| formula | space group | system | experiment | functional | volume [Å³ per atom] |
|---|---|---|---|---|---|
| AlIn2PN4 | Pm, no. 6 | - | - | DFT-PBEsol | 13.9 |
| CrTiP | P-62m, no. 189 | under biaxial strain of +0.8% in the (0001) plane | unstrained CrTiP (P-62m): volume = 12.96 Å³/atom (diffraction) | PET-OMat-S (machine-learned potential) | 12.9 |
| TiW2S5Te | Cm, no. 8 | under biaxial strain of +1% in the (001) plane | - | r²SCAN+D3(BJ) | 20.1 |
| ZnTa3N | Cmcm, no. 63 | at a pressure of 6 GPa | - | DFT (r2SCAN) | 13.8 |
| SnBeGe2P4 | I-4, no. 82 | - | - | DFT-PBEsol | 20.5 |
| C10H7Sb3 | P-1, no. 2 | - | - | r²SCAN+D3(BJ) | 15.1 |
| L12-ordered CuAu3 | - | - | volume = 15.58 Å³/atom (diffraction) | DFT-PBEsol | 15.7 |
| brookite TiO2 | Pbca | -1.5% biaxial strain in the (001) plane | unstrained TiO2 (Pbca): volume = 10.72 Å³/atom (diffraction) | DFT (r2SCAN) | 10.6 |
| Mg2ScTiIr2Zn2 | P-4m2 | - | - | SevenNet-0 (machine-learned potential) | 16.2 |
| W3Mo2Ru3 | Pm | at 5 GPa | - | DFT-PBEsol | 14.6 |
| BiZr | P213, no. 198 | - | BiZr (Cmcm): volume = 24.80 Å³/atom (293 K, diffraction) | DFT-PBEsol | 23.8 |
| TaW5 | P4/mmm, no. 123 | - | - | DFT-PBEsol | 16.0 |
| V5Ir | Cmmm | +3% biaxial strain in the (100) plane | - | DFT (r2SCAN) | 13.6 |
| Cr2YGe2 | I4/mmm, no. 139 | at a pressure of 7.5 GPa | - | DFT-PBEsol | 15.7 |
| Hf4C3Se | Cmmm, no. 65 | - | - | DFT-PBEsol | 13.9 |
| ZrHf3S5Te3 | P3m1, no. 156 | under biaxial strain of +0.8% in the (0001) plane | - | rev-vdW-DF2 | 25.2 |